Computed values

rutile MgF2 [P42/mnm], +2% biaxial strain in the (001) plane, other dimensions held | r2SCAN | computed band gap 7.6 eV [measured: unstrained MgF2 (P42/mnm): band gap = 12.2 eV]
WSiGe [#153] | PBE0 (remark: doubtful: the run may have ended in a false, metastable or unconverged electronic or spin state) | computed band gap 0.0 eV
TaMoP₂Cl₂ [#187], under 2 GPa pressure | PBE+D3(BJ) | computed band gap 0.0 eV
hcp Ir [P63/mmc], +1.5% biaxial strain in the (11-20) plane | PBEsol | computed band gap 0.0 eV [measured: unstrained Ir (phase not stated): band gap = 0 eV (metallic, no gap)]
PbTaCSn [#156] | r2SCAN | computed band gap 0.0 eV
TiMoTe₄ [#164] | revTPSS | computed band gap 0.0 eV
ordered Hg₀.₂₅Zn₀.₇₅S [#156] | SCAN | computed band gap 1.3 eV
ordered Ge₀.₇₅Si₀.₂₅ [#186], -1.6% isotropic strain within the (0001) plane | PBE | computed band gap 0.1 eV
InSe, sheet, +2% uniaxial strain along a shortest lattice vector | HSE06 | computed band gap 2.3 eV
Al5P4As [Imm2] | PBE+D3(BJ) | computed band gap 1.4 eV
AuBi₂ [#225] | PBE+D3(BJ) | computed band gap 0.0 eV
TiSnS₄ [#187] | LDA | computed band gap 0.0 eV
Cs₂SnBr₃I₃ [#42] | HSE06@PBE | computed band gap 1.1 eV [measured: Cs2SnBr3I3 (cubic, Fm-3m): band gap = 1.43 eV]
ordered InSe₀.₅S₀.₅ [#6], +1.2% isotropic strain within the (001) plane | HSE06@PBE | computed band gap 0.9 eV
BaCuSnO₄ [#107], under 2.5 GPa pressure | PBEsol | computed band gap 0.0 eV
SnSi₅ [#156], using the GeSi₅ cell parameters | PBEsol+SOC | computed band gap 0.0 eV
ordered CuGa₀.₅Al₀.₅O₂ [#12] | PBE0 | computed band gap 3.5 eV [measured: CuGa0.5Al0.5O2 (alloy, R-3m): band gap = 2.84 eV (optical absorption)]
ZrWO5 [I4mm] | PBE0 | computed band gap 3.5 eV
CdI2, sheet, +2% biaxial strain in its plane | HSE06@PBE | computed band gap 3.5 eV
Au₄In₇Bi [#38], +2.4% (100) biaxial strain, out-of-plane dimension fixed | RPBE | computed band gap 0.0 eV
Ga₃B₂As₅ [#160] | revTPSS (remark: doubtful: so small a gap may close between the k-points) | computed band gap 0.0 eV
TaSi₃C₂Ge₂ [#35], under 5 GPa pressure | r2SCAN+rVV10 | computed band gap 0.0 eV
Ba2TiO4 [I4/mmm] | PBE | computed band gap 1.8 eV
ordered In₀.₇₅Ga₀.₂₅P [#215] | HSEsol | computed band gap 1.4 eV [measured: In0.75Ga0.25P (P63mc): band gap = 1.6 eV (nanostructure, 10 K, photoluminescence assigned to band-to-band emission)]